First-principles data

crystal	symmetry	case	functional	result	measured
tetragonal BaMoO<sub>4</sub>	-	-	HSE06	theoretical E<sub>g</sub>^dir 5.58 eV	optical gap 4.47 eV (scheelite, powder, ball-milled 30 min at 850 rpm, crystallite size 27 nm, UV-Vis absorption)
cubic double perovskite Ba<sub>2</sub>O<sub>6</sub>ScTa	-	-	HSE06	theoretical E<sub>g</sub>^dir 4.68 eV; theoretical electronic band gap E<sub>g</sub> with SOC included 4.61 eV	band gap 4.66 eV (powder, diffuse reflectance)
As<sub>4</sub>Be<sub>2</sub>SiSn	I-4, No. 82	-	r2SCAN+rVV10	theoretical E<sub>g</sub>^dir 1.34 eV; theoretical electronic band gap E<sub>g</sub> with SOC included 0.82 eV	-
gamma-In<sub>2</sub>Se<sub>3</sub>	P6<sub>1</sub>, No. 169	-	HSE06	theoretical E<sub>g</sub>^dir 1.98 eV; theoretical electronic band gap E<sub>g</sub> with SOC included 1.89 eV	band gap 2.0 eV (γ, approximate), band gap 1.81 eV (γ)
Br<sub>16</sub>Ca<sub>5</sub>HgPb<sub>2</sub>	Cm, No. 8	non-spin-polarized	HSEsol	theoretical E<sub>g</sub>^dir 3.23 eV; density ρ 4.19 g cm⁻³	-
Mn3TeO6	R-3	-	r2SCANh	theoretical E<sub>g</sub>^dir 2.27 eV; theoretical electronic band gap E<sub>g</sub> with SOC included 2.28 eV; density ρ 5.38 g cm⁻³; E<sub>hull</sub> (compound itself excluded from the hull) 43 meV atom⁻¹	optical gap 2.6 eV (from a plot for an indirect gap, at room temperature, by diffuse reflectance, on a powder), density 5.31 g/cm³ (Mg3TeO6 type, X-ray density)
CaGa<sub>2</sub>P<sub>2</sub>	P6<sub>3</sub>/mmc, No. 194	-	HSE06	theoretical E<sub>g</sub>^dir 1.55 eV; theoretical electronic band gap E<sub>g</sub> with SOC included 0.80 eV; density ρ 3.80 g cm⁻³; E<sub>hull</sub> (compound itself excluded from the hull) -32 meV atom⁻¹	density 3.853 g/cm³ (hexagonal, single crystal, 200 K, X-ray density)
Ag<sub>8</sub>CrHg<sub>7</sub>Sb<sub>8</sub>Se<sub>16</sub>	P1, No. 1	-	HSE06	theoretical E<sub>g</sub>^dir 0.40 eV	-